Computed values

| Formula | Space group | Case | Theory | Volume [Å³/atom] | lab value |
|---|---|---|---|---|---|
| CsRbSnI6 | I-4m2 | - | vdW-DF2 | 48.0 | - |
| Fe2Pd2Ni5 | C2/m | under biaxial strain of +1.5% in the (010) plane | PBEsol | 11.8 | - |
| Pt4S | P-42_1c | P = 10 GPa | PBEsol | 14.3 | - |
| Cu6Ga | R-3m | - | PBEsol | 11.8 | - |
| Zr4CuAl | P4/mmm | - | PBEsol | 19.3 | - |
| C7H8O2Te | P-1 | +1.5% [010] uniaxial strain | r2SCAN+D3(BJ) | 10.7 | - |
| Sn2Zn5S7 | R3m | - | r2SCAN+rVV10 | 22.1 | - |
| Sr2Sc2O5 | P4/mmm | - | SevenNet-0 (machine-learned potential) | 14.8 | - |
| Sc3CoIn | P6_3/mmc | - | PBEsol | 20.3 | - |
| Ag4CuIn3 | P3m1 | - | PET-OMat-S (machine-learned potential) | 19.7 | - |
| In4P3Bi | I-42m | - | PBEsol | 28.0 | - |
| D019 WIr3 | P63/mmc | +1.6% biaxial strain in the (11-20) plane | PBEsol | 14.7 | unstrained WIr3 (P63/mmc): volume = 14.35 Å³/atom (diffraction) |